Simulation summary

Q: What does GW (G₀W₀@PBE) give for Pb2ZrTiO6 [Pmm2] (+1.5% biaxial strain in the (010) plane)?
A: The calculated VBM–CBM gap is 3.6 eV.

Task: estimate the GW (G₀W₀@PBE) result for antifluorite Li2S [Fm-3m].
Answer: calculated VBM–CBM gap 5.1 eV

Q: What does DFT-PBEsol give for ordered Hf0.5Ti0.5Te2 [Pc]?
A: The calculated VBM–CBM gap is 0.0 eV.

Q: What does DFT-PBEsol give for AlTaO4 [Cmc21]?
A: The calculated VBM–CBM gap is 3.2 eV.

Task: estimate the DFT-PBEsol result for ZrNb2RuSi4 [Pm].
Answer: calculated VBM–CBM gap 0.0 eV

Task: estimate the SCAN result for LaYO3 [P3m1].
Answer: calculated VBM–CBM gap 4.5 eV

Q: What does HSE06@PBE give for RbBe2BO3F2 [R32] (at the lattice parameters of CsBe2BO3F2)?
A: The calculated VBM–CBM gap is 7.4 eV.
In experiments on unstrained RbBe2BO3F2 (R32), the optical gap is 8.18 eV (UV absorption edge).

Task: estimate the optB88-vdW result for ordered Ta0.4Nb0.6N [C2/m] (external pressure of 8 GPa).
Answer: calculated VBM–CBM gap 0.0 eV